Simulation summary

- MgCd4S2Se3 (Imm2), +3% biaxial strain in the (001) plane: r²SCAN E_strained − E_unstrained 6.197 meV atom⁻¹, average in-plane stress (tensile positive) 1.198 GPa
- L12 PtPd3: GGA-PBEsol DOS within ~0.2 eV of EF 1.919 states/eV per atom, average Fermi velocity 2.824 10⁵ m/s, direction-averaged ωp 7.213 eV, direction-averaged ρλ 4.250 10⁻¹⁶ Ω m²
- CaMgSe2 (R-3m): GGA-PBEsol Debye temperature from elastic constants 347.3 K
- Ta2Mo2CN (P-3m1): HSE (remark: without LO-TO splitting) highest phonon wavenumber at q = 0 (without LO–TO splitting) 698 cm⁻¹
- MoPt2-type VPt2, -2.25% biaxial strain in the (010) plane, other dimensions held: PET-OMAD-S (machine-learned potential) lowest optical phonon frequency at Γ (imaginary shown as negative) 119.2 cm⁻¹
- MnTe2 (P63/mmc): DFT-LDA (remark: not the ground state; without LO-TO splitting) highest phonon wavenumber at q = 0 (without LO–TO splitting) 231 cm⁻¹ [experiment: MnTe2 (Pa-3): highest zone-centre phonon 183 cm⁻¹ (single crystal, polarised Raman scattering)]
- CdHgO2 (I-42d): r2SCAN+rVV10 V/N 17 Å3/atom [experiment: CdHgO2 (C2/m): volume 15.04 Å³/atom (diffraction)]
- Mg6HgSe3Te4 (R3m): DFT-LDA (remark: doubtful: it includes the strain energy of another functional's geometry) ΔHf -0.8 eV/atom
- anti-ThCr2Si2-type Gd2BiO2, -1% biaxial strain in the (001) plane: PBEsol+SOC DOS within ~0.2 eV of EF 0.149 states/eV per atom, maximum spin magnetic moment on a single atom 6.723 μB, maximum absolute local orbital moment 0.032 μB
- delta-AuSn (P63/mmc), -0.5% uniaxial strain along [11-20]: GGA-PBEsol (remark: doubtful: the k-mesh, or the interpolation on it, may be too coarse) lowest optical phonon frequency at Γ (imaginary shown as negative) 53.41 cm⁻¹, λe-ph 0.484, 300 K electron mean free path 10.59 nm
- SrCaAuSb (F-43m): MACE-MPA-0 (machine-learned potential) Voigt–Reuss–Hill shear modulus 18.77 GPa, E_Hill 48.34 GPa, C11 76.19 GPa, C12 18.82 GPa, C44 14.04 GPa, Voigt-Reuss-Hill Poisson ratio ν_VRH 0.288
- Mg2RuGa3 (R-3m), -1% biaxial strain in the (0001) plane: SevenNet-l3i5 (machine-learned potential) (remark: without LO-TO splitting) highest phonon wavenumber at q = 0 (without LO–TO splitting) 312 cm⁻¹
- LaCuMnGe2 (I-4m2): r²SCAN ΔHf -0.6 eV/atom
- LiYCl4 (C2/m), +2% uniaxial strain along [010], other dimensions held: PET-OMat-S+D3(BJ) (machine-learned potential) lowest optical phonon frequency at Γ (imaginary shown as negative) 72.95 cm⁻¹
- BaCa2MgSi2O8 (P-3): CAM-B3LYP lowest optical phonon frequency at Γ (imaginary shown as negative) 86.07 cm⁻¹
- Cd2Zn3S3Se2 (Imm2): Stillinger-Weber (force field) V/N 23 Å3/atom